DFT results

Crystal & Space group & System & Functional & Remark & Result & expt. \\
\hline
rhombohedral CsKPtCl$_3$Br$_3$ & R3m & keeping the CsRbPtCl$_3$Br$_3$ lattice & PET-MAD-S 1.6 (machine-learned potential) & - & elastic constant C44 5.42 GPa & - \\
TaNb2N3 & P-6m2 & +3% biaxial strain in the (0001) plane & r²SCAN & - & lattice constant a 3.037 Å; lattice constant c 8.563 Å; density 9.924 g/cm³; mean distance to the nearest neighbour 2.257 Å; shortest distance from N to its first shell of neighbours 2.254 Å; longest distance from N to its first shell of neighbours 2.269 Å & - \\
monoclinic AgCu$_5$Sn$_2$ & Pm & under uniaxial strain of -0.75% in the [100] direction & LDA & - & density of states within about 0.2 eV of the Fermi level 0.260 states/eV per atom; energy relative to the unstrained cell 0.154 meV/atom; uniaxial stress, positive in tension -0.417 GPa & - \\
rock-salt MgS & Fm$\bar{3}$m & - & GGA-PBE & - & bulk modulus 75 GPa & bulk modulus 78.9 GPa \\
TiAs & F-43m & - & LDA & - & theoretical band gap 0.00 eV & TiAs (P63/mmc): band gap 0 eV (metallic, no gap) \\
tetragonal NaSb & P4/mmm & - & LDA & doubtful & density of states within about 0.2 eV of the Fermi level 0.340 states/eV per atom & - \\
PtNiSi2 & Pmn21 & +1.12% shear strain between [010] and [100] & GGA-PBE & - & density of states within about 0.2 eV of the Fermi level 0.293 states/eV per atom; energy relative to the unstrained cell 0.424 meV/atom; shear stress 0.877 GPa & - \\
PrGa2Al2 & I4/mmm & - & SevenNet-0 (machine-learned potential) & without LO-TO splitting & top optical phonon 219 cm-1 & - \\
orthorhombic MoFe$_2$B$_4$ & Immm & under uniaxial strain of -0.75% in the [001] direction & MACE-MPA-0 (machine-learned potential) & - & volume 8.2 Å³/atom & unstrained MoFe2B4 (Immm): volume 8.47 Å³/atom (diffraction) \\
tetragonal Sr$_2$TiSnO$_6$ & P4/mmm & pressurized to 9 GPa & GGA-PBEsol & without LO-TO splitting & top optical phonon 859 cm-1 & - \\
rhombohedral YFe$_3$ & R$\bar{3}$m & (0001) in-plane biaxial strain of -1% & GGA-PBEsol & - & net moment 1.17 μB/atom & unstrained YFe3 (R-3m): saturation moment per atom 1.31 μB \\
tetragonal Fe$_2$Co$_3$Pt$_3$ & P$\bar{4}$m2 & +1.6% biaxial strain parallel to (001), zero out-of-plane strain & GGA-PBE & - & density of states within about 0.2 eV of the Fermi level 0.815 states/eV per atom; spin polarisation near the Fermi level -60.15 %; largest spin moment on one atom 3.098 μB; energy relative to the unstrained cell 7.768 meV/atom; mean in-plane stress, positive in tension 6.730 GPa & - \\
tetragonal NbRu$_2$Al & P4/mmm & +6.75% shear deformation between [110] and [001] & r²SCAN & without LO-TO splitting & top optical phonon 381 cm-1 & - \\
tetragonal Co$_2$Ni$_3$Si$_{10}$ & I4/mmm & pressurized to 6 GPa & GGA-PBEsol & - & density of states within about 0.4 eV of the Fermi level 0.164 states/eV per atom & - \\
orthorhombic CoAgCu & Imm2 & pressurized to 6 GPa & MACE-MPA-0 (machine-learned potential) & - & volume 13.2 Å³/atom & - \\
trigonal W$_3$NbS$_6$Se$_2$ & P3m1 & - & MACE-MPA-0 (machine-learned potential) & doubtful: it includes the strain energy of another functional's geometry & energy of formation -0.76 eV/atom & - \\
orthorhombic NaYOS & Pmm2 & - & GGA-PBEsol & - & shear modulus (Hill average) 7.20 GPa; Young's modulus (Hill average) 20.13 GPa; Poisson's ratio (Hill average) 0.398; longitudinal speed of sound in a polycrystal 3.779 km/s; transverse speed of sound in a polycrystal 1.558 km/s & - \\
SrCeAlO4 & I4mm & - & HSE03 & - & theoretical band gap 0.00 eV & - \\
TiNbAlC & P-3m1 & -1.2% uniaxial strain along [1-100] & GGA-PBEsol & - & volume 14.0 Å³/atom & - \\
orthorhombic ScB$_3$As$_4$ & Imm2 & pressurized to 3 GPa & r²SCAN+rVV10 & - & theoretical band gap 0.00 eV & - \\
BiSbSe3 & - & sheet & GLLB-SC & - & hole mass (harmonic mean over directions) 0.632 m_e & - \\
orthorhombic CsRbFe$_4$As$_4$ & Cmmm & - & PET-OMat-S (machine-learned potential) & - & bulk modulus 32 GPa & - \\
ZrNBr & - & nanosheet, isotropic in-plane strain of -1% & HSE06@PBE & - & theoretical smallest direct gap 3.254 eV & - \\
hexagonal Ge$_2$SiC & P$\bar{6}$m2 & - & rVV10 & - & volume 22.6 Å³/atom & - \\